DFT results

Crystal  Space group  Theory  Aggregate compressional wave velocity V_P [km/s]  Aggregate shear-wave velocity V_S [km/s]  Debye characteristic temperature from elastic data [K]  observed
Mg3ZnCd2S3Se3  P31m  GGA-PBEsol  4.473  2.106  243.5  -
CoCuAl  F-43m  EAM (force field)  4.704  0.914  125.2  -
platinum (Pt)  -  MACE-MPA-0 (machine-learned potential)  3.913  1.544  207.9  longitudinal speed of sound = 4.08 km/s (polycrystal), transverse speed of sound = 1730 m/s (293 K), Debye temperature = 240 K (low-temperature value)
gallium monophosphide (GaP)  -  GGA-PBEsol  6.127  3.587  435.6  longitudinal speed of sound = 6.32 km/s (298 K), transverse speed of sound = 3.75 km/s, Debye temperature = 435 K
Cu3Au-type PtNi3  -  EAM (force field)  4.757  2.283  339.0  -
ordered In0.4Ga0.6N  C2  GGA-PBEsol  6.427  3.490  494.6  -
ordered AlAs0.25P0.75  P-43m  PET-OMat-S (machine-learned potential)  7.220  4.111  489.2  -
NaCl-type barium monoselenide  -  PET-OMat-S (machine-learned potential)  3.619  2.076  205.3  -
zinc-blende AlAs  F-43m  PET-OMat-S+D3(BJ) (machine-learned potential)  5.822  3.265  381.6  longitudinal speed of sound = 5.7 km/s (approximate, derived from GaAs/AlAs superlattice line frequencies with elastic model, along growth axis, Raman folded acoustic phonons), Debye temperature = 417 K (cubic, 300 K)
SnCSi10  C222  PET-OMAD-S (machine-learned potential)  7.421  4.242  527.6  -
Al5InAs5P  Cm  PET-OMat-S (machine-learned potential)  5.535  3.161  362.8  -
In3AlGa2N6  P31m  PET-OMat-S (machine-learned potential)  6.333  3.573  494.7  -
Ti4C3N  Pm-3m  r²SCAN+rVV10  10.52  6.476  990.8  -
CsRbPtCl6  F-43m  GGA-PBEsol  2.318  1.323  143.8  -
CuAg3Br4  P-43m  r²SCAN+D4  2.759  0.567  63.65  -
Ag  Fm-3m  EAM (force field)  3.705  1.683  219.3  longitudinal speed of sound = 3704 m/s (isotropic, derived from tabulated elastic moduli), transverse speed of sound = 1610 m/s (298 K), Debye temperature = 227.3 K (compiled low-temperature limit)
elemental tantalum (Ta)  Im-3m  MACE-MPA-0 (machine-learned potential)  3.888  1.444  185.2  longitudinal speed of sound = 4.16 km/s, transverse speed of sound = 2.03 km/s, Debye temperature = 230 K (calorimetric, low temperature)
L12 LaSn3  Pm-3m  PET-OMat-S (machine-learned potential)  3.567  2.033  221.7  Debye temperature = 205 K (calorimetric, experimental value quoted from Bucher et al.)
Co3Ir  Pm-3m  GGA-PBEsol  5.614  3.351  494.0  -
CsKNaAlH6  F-43m  PBEsol+D3(BJ)  4.746  2.933  405.7  -
Cd3ZnTeSe3  R3m  GGA-PBE  3.520  1.751  189.0  -
CsCl-type CsBr  Pm-3m  r²SCAN  2.540  1.471  141.6  longitudinal speed of sound = 2.464 km/s (CsCl structure, polycrystal, derived from elastic constants and density, VRH average), transverse speed of sound = 1.413 km/s (CsCl type, single crystal, 286 K, Hill average of single-crystal constants, ultrasonic pulse), Debye temperature = 149 K (CsCl structure, 298 K, from elastic constants)
InGaAl2Sb3As  Pm  GGA-PBEsol  4.245  2.338  253.1  -
In4AlGaPAs5  Cm  SevenNet-l3i5 (machine-learned potential)  4.257  2.297  254.3  -
Ni  Fm-3m  EAM (force field)  5.759  3.109  465.9  longitudinal speed of sound = 5.6 km/s (isotropic), transverse speed of sound = 2929 m/s (293 K, unmagnetised, soft), Debye temperature = 477 K (compiled low-temperature limit)
cubic plumbous fluoride  -  PET-MAD-S 1.6 (machine-learned potential)  3.716  1.796  232.1  longitudinal speed of sound = 3.431 km/s (fluorite, single crystal, 300 K, Hill average of single-crystal constants, ultrasonic pulse), transverse speed of sound = 1.717 km/s (fluorite, single crystal, 300 K, Hill average of single-crystal constants, ultrasonic pulse), Debye temperature = 225 K (cubic, single crystal)
Ge7Sn2Si  Imm2  PET-OMat-S (machine-learned potential)  4.465  2.666  297.0  -
Fe2CoNi  P4/mmm  LDA  6.348  3.568  548.1  -
zinc-blende CdTe  F-43m  PET-OMat-S (machine-learned potential)  3.061  1.528  154.1  longitudinal speed of sound = 3.08 km/s, transverse speed of sound = 1.7 km/s (zincblende, 300 K), Debye temperature = 162 K (cubic, 300 K)
Al3InSb3As  R3m  GGA-PBEsol  4.474  2.471  267.3  -
ordered In0.75Ga0.25Sb  P-43m  PET-OMAD-S (machine-learned potential)  3.532  1.939  200.7  -
ordered LaMg0.25Zn0.75  Im-3m  GGA-PBE  3.554  2.003  219.3  -